First-principles data

GePt<sub>4</sub>Sn<sub>3</sub>Y<sub>4</sub> (P-43m) by GGA-PBEsol → E<sub>f</sub> -1.01 eV atom⁻¹
Sn2SSe (R-3m), (11-20) surface, 8.3 Å film by GGA-PBEsol → computed VBM–CBM gap 0.73 eV
PbCl2, Te substituting for Cl in a sheet, 7.14% Te by RPBE → total spin moment m<sub>s</sub> of the cell 1 μ_B, largest local spin magnetic moment μ<sub>spin</sub> 0.633 μ_B
HfZrO4 (I41/a) by GGA-PBEsol → D<sub>calc</sub> 8.380 g/cm³, average nearest-neighbor distance 2.064 Å, lattice parameter a 5.057 Å, lattice constant c 10.34 Å, average distance between Zr and its 4 nearest neighbours 2.073 Å, average distance between Hf and its 4 nearest neighbours 2.062 Å
rock-salt LiBr (Fm-3m), neutral Br vacancy, 54-atom cell by PBE+D3 → total spin moment m<sub>s</sub> of the cell 1 μ_B, largest local spin magnetic moment μ<sub>spin</sub> 0.007 μ_B
GaLi<sub>2</sub>Pt (F-43m) by GGA-PBEsol → V/N 13.6 Å^3/atom [experiment: volume = 13.97 Å³/atom (diffraction)]
AlB<sub>2</sub>GaN<sub>4</sub> (P3m1), (11-20) slab, 7.2 Å film by GGA-PBEsol → electron affinity 2.95 eV
stishovite (silicon dioxide) (P4<sub>2</sub>/mnm) by LDA → E<sub>f</sub> -3.16 eV atom⁻¹ [experiment: formation enthalpy = -874.4 kJ/mol (stishovite, 298 K)]
LiNaNb<sub>2</sub>O<sub>6</sub> (R3) by SevenNet-0 (machine-learned potential) → E<sub>f</sub> -2.46 eV atom⁻¹
rutile vanadium dioxide, neutral O vacancy, 24-atom cell by r²SCAN → electronic DOS in a window of about ±0.4 eV centered on the Fermi energy 0.396 states/eV per atom, spin polarization P close to the Fermi level 77.36 %, total spin moment m<sub>s</sub> of the cell 9.833 μ_B, largest local spin magnetic moment μ<sub>spin</sub> 1.400 μ_B
zirconium mononitride (ZrN) (P6<sub>3</sub>/mmc), (10-10) slab, 5.5 Å film by WC → electronic DOS in a window of about ±0.2 eV centered on the Fermi energy 0.383 states/eV per atom
Cd<sub>3</sub>SSe<sub>2</sub> (Immm) by HSE → computed VBM–CBM gap 0.44 eV
PtAs (P63/mmc), (11-20) surface, 5.8 Å film by GGA-PBE → WF 5.04 eV
ordered Si<sub>0.25</sub>Ge<sub>0.75</sub>C, two-dimensional crystal by revTPSS → ionization energy 4.92 eV
InPd<sub>2</sub>Sb (Pmn2<sub>1</sub>), (100) slab, 5.9 Å film by GGA-PBEsol → γ<sub>surf</sub> 1.15 J m-2
TiTaRu2 (Fm-3m), (110) surface, 8.8 Å film by LDA (VWN) (remark: doubtful) → electronic DOS in a window of about ±0.2 eV centered on the Fermi energy 0.731 states/eV per atom
ordered Sr<sub>0.25</sub>Ca<sub>0.75</sub>O (C2/m), (010) slab, 5.2 Å film by PBE+D3 → ionization energy 3.11 eV
B<sub>8</sub>Re<sub>3</sub>W (Cm), neutral Re vacancy (site 2 of 2), 24-atom cell by GGA-PBEsol → electronic DOS in a window of about ±0.4 eV centered on the Fermi energy 0.280 states/eV per atom
MoN<sub>2</sub>Nb (P-6m2) by PET-MAD-S 1.6 (machine-learned potential) (remark: without LO-TO splitting) → highest Γ-point phonon frequency 631 cm-1
CoNiBr4 (C2/m), sheet, 1 layer by rev-vdW-DF2 → E<sub>f</sub> -0.48 eV atom⁻¹
AlGaInN<sub>3</sub> (P3m1), Ge substitutional on N (next to 1 Ga and 3 In), 1 in 18 by GGA-PBEsol (remark: doubtful: the moment doesn't fit the electron count, so bands are partly filled on this k-mesh) → computed energy separation between the highest filled and lowest empty states 0.000 eV
lanthanum nickel borocarbide (LaNi<sub>2</sub>B<sub>2</sub>C) (I4/mmm), (100) slab, 7.6 Å film by GGA-PBE → electronic DOS in a window of about ±0.2 eV centered on the Fermi energy 0.396 states/eV per atom
Fe<sub>2</sub>NiRu (P4/mmm), (110) slab, 6.3 Å film by AM05 → WF 4.70 eV
ordered Mg<sub>0.25</sub>Zn<sub>0.75</sub>Te (P-43m) by PBE+D3 → directional harmonic mean hole mass ⟨1/m<sub>h</sub>*⟩⁻¹ 0.243 m0, mixing enthalpy with respect to F-43m ZnTe and F-43m MgTe 10.36 meV atom⁻¹